* Cs2LiVO4 (cesium lithium vanadium oxide) [Cmc21], +1% (001) biaxial strain: GGA-PBEsol energy relative to the unstrained cell 0.550 meV/atom, mean in-plane stress, positive in tension 0.670 GPa
* In3Ga2P3As2 [R3m]: PET-OMat-S (machine-learned potential) volume 25.4 Å³ per atom
* TiSi3O8 [C2]: GGA-PBEsol volume 17.2 Å³ per atom
* GeSi2O6 [C222], +1.2% (001) biaxial strain: GGA-PBEsol lattice constant a 5.205 Å, lattice constant b 9.153 Å, lattice constant c 5.581 Å, density 2.808 g/cm³, mean distance to the nearest neighbour 1.633 Å, shortest distance from Si to its first shell of neighbours 1.618 Å
* Ge3Si13 [Cm], uniaxial strain ε = -2% along [100]: PBE0@PBE computed smallest direct gap 1.690 eV
* VNbO4 (vanadium niobium oxide) [P-4m2]: GGA-PBE density 5.605 g/cm³, mean distance to the nearest neighbour 1.971 Å, lattice constant a 3.454 Å, lattice constant c 5.162 Å, mean distance from the V site to its 4 nearest neighbours 1.985 Å
* InAl2PAs2 [Imm2], -1.2% (010) biaxial strain: GGA-PBE static permittivity 12.5
* In3Ga2AlSb6 [Cm], +0.75% biaxial strain in the (001) plane: MACE-MPA-0+D3(BJ) (machine-learned potential) energy relative to the unstrained cell 1.102 meV/atom, mean in-plane stress, positive in tension 0.735 GPa
* Ru-Rh compound Ru5Rh [Pmm2], +1% (001) biaxial strain: PET-OMat-S (machine-learned potential) volume 14.0 Å³ per atom
* Au-Ag compound AuAg [R-3m], relaxed from the CuPt structure type: GGA-PBE energy of formation -0.05 eV per atom [lab value: Ag0.5Au0.5 (alloy, Fm-3m): formation enthalpy -0.95 kcal/mol (solid solution)]
* Ge5Si3 [P3m1]: r²SCAN (remark: doubtful: it includes the strain energy of another functional's geometry) energy of formation 0.02 eV per atom
* PtNiGe2 [Pmc21], -0.5% uniaxial strain along [100]: GGA-PBE lattice constant a 3.580 Å, lattice constant b 6.070 Å, lattice constant c 5.620 Å, density 10.85 g/cm³, mean distance to the nearest neighbour 2.426 Å, shortest distance from Pt to its first shell of neighbours 2.470 Å
* Ni-Cu compound NiCu5 [C2/m], -2.25% biaxial strain in (001), no Poisson relaxation: PET-OMat-S (machine-learned potential) energy relative to the unstrained cell 14.43 meV/atom, mean in-plane stress, positive in tension -9.551 GPa
* antiperovskite Mn3GaC: GGA-PBE volume 11.0 Å³ per atom [lab value: volume 11.83 Å³/atom (diffraction)]
* Al8Te4Se3S [P3m1]: PET-OMat-S+D3(BJ) (machine-learned potential) (remark: without LO-TO splitting) top optical phonon 449 cm⁻¹
* scheelite-type ZrGeO4, uniaxial strain ε = +0.75% along [001]: GLLB-SC mean electron mass 0.86 electron masses
* Au-Cu-Sn compound Au3CuSn4 [P2/m]: r²SCAN lattice constant a 5.455 Å, lattice constant b 4.323 Å, lattice constant c 7.441 Å, density 10.69 g/cm³, mean distance to the nearest neighbour 2.743 Å, β of the conventional cell 90.33 °
* 4H-SiC [P63mc], initial space group P63mc, form 1: revPBE (remark: doubtful: it includes the strain energy of another functional's geometry) energy of formation -0.27 eV per atom [lab value: formation enthalpy -66.6 kJ/mol (4H)]
* Sb2Al3As5 [R3m]: SevenNet-0 (machine-learned potential) lowest optical phonon at the zone centre (negative if imaginary) 12.90 cm⁻¹
* YRu2Si2 (yttrium ruthenium silicide) [I4/mmm], at a pressure of 12 GPa: PET-OMat-S (machine-learned potential) lowest optical phonon at the zone centre (negative if imaginary) 156.7 cm⁻¹
* ScInN2 (scandium indium nitride) [P4/mmm], uniaxial strain ε = -0.5% along [110]: r²SCAN volume 12.1 Å³ per atom
* BiRuO3 (bismuth ruthenium oxide) [R3c], +1.6% biaxial strain in (0001), no Poisson relaxation: DFT-LDA density of states within about 0.2 eV of the Fermi level 0.664 states/eV per atom, energy relative to the unstrained cell 10.73 meV/atom, mean in-plane stress, positive in tension 8.356 GPa
* InGa2PAs2 [P3m1]: PET-OMAD-S (machine-learned potential) volume 23.6 Å³ per atom
* hexagonal ZnS, +2% (0001) biaxial strain: PET-OMat-S (machine-learned potential) volume 20.8 Å³ per atom [lab value: unstrained ZnS (P63mc): volume 19.81 Å³/atom (diffraction)]